DFT results

Within rev-vdW-DF2+SOC, CrAs2Se6 (space group R3) is found to have a density of states within about 0.2 eV of the Fermi level of 0.524 states/eV per atom, a largest spin moment on one atom of 2.472 μB and a largest orbital moment on one atom, in size of 0.014 μB.
AlZnZr2 (space group Pmmm) was studied in MACE-MPA-0 (machine-learned potential) (remark: without LO-TO splitting), where its highest zone-center phonon frequency equals 259 cm⁻¹.
ZrCrN2 (space group P-6) was studied in PET-OMat-S (machine-learned potential), where its elastic constant C44 equals 88.59 GPa, its Poisson's ratio (Hill average) equals 0.292, its longitudinal speed of sound in a polycrystal equals 7.111 km/s, its transverse speed of sound in a polycrystal equals 3.856 km/s and its elastic Debye temperature equals 577.1 K.
Within hybrid DFT (HSE06), Cs2GeCl5Br (space group I4mm) (remark: doubtful) is found to have a hole mass (harmonic mean over directions) of 1.720 m_e.
MnPt3Fe4 (space group Pmmm) was studied in rMGGAC, where its net magnetic moment equals 2.16 μB per atom.
V2TiHfGe2 (space group Cmmm) was studied in DFT (r2SCAN), where its density of states within about 0.4 eV of the Fermi level equals 0.565 states/eV per atom and its energy relative to the I4mm order equals 2.568 meV/atom.
Within DD-r2SCANH, K2MnCl4Br2 (space group I4/mmm) (+2.4% uniaxial strain along [001]) is found to have a computed band gap of 1.99 eV.
Within SevenNet-0 (machine-learned potential), A15 IrTi3 is found to have a volume of 15.8 Å³ per atom. As measured, it has a volume of 15.64 Å³/atom (diffraction).
Within SevenNet-l3i5 (machine-learned potential), RuZr6Si2 (space group P-62m) is found to have a lowest optical phonon at the zone centre (negative if imaginary) of 98.52 cm⁻¹.
Within HSE06+D3, Al2Te2ClBr (space group Cm) is found to have a volume of 34.0 Å³ per atom.
C7H3F2Sb (space group P21/m) was studied in r2SCAN+D3(BJ), where its mean distance from the Sb site to its first shell of neighbours equals 2.073 Å.
Within DFT (r2SCAN), Mo10Si6C (space group P-31m) (in the Nb10Si6C lattice) is found to have a density of states within about 0.4 eV of the Fermi level of 0.859 states/eV per atom.